With DFT (PBE), we obtain for HfZrCN(11-20) (space group P3m1) (6.4 Å film) (remark: doubtful: it includes the strain energy of another functional's geometry) a surface energy of 2.84 J/m².

With PBE+D3, we obtain for the neutral point defect V<sub>In</sub> (site 1 of 2) in In<sub>2</sub>GaAlN<sub>4</sub> (space group I-4) (under +1.5% of biaxial strain in the (001) plane, 32-atom cell, from the pure elements) (remark: doubtful: it includes the strain energy of another functional's geometry) a defect formation energy of 5.81 eV.

With rVV10, we obtain for SnGeSi(010) (space group Cm) (8.3 Å film, hydrogen-capped) an ionization potential of 4.74 eV.

With DFT (PBEsol), we obtain for beta-Ga<sub>2</sub>O<sub>3</sub> a calculated widest gap near the Fermi level of 2.222 eV and a calculated gap between filled and empty levels of 2.222 eV. As measured, Ga2O3 (C2/m) has a band gap of 4.56 eV (monoclinic beta, ceramic, UV-vis absorption).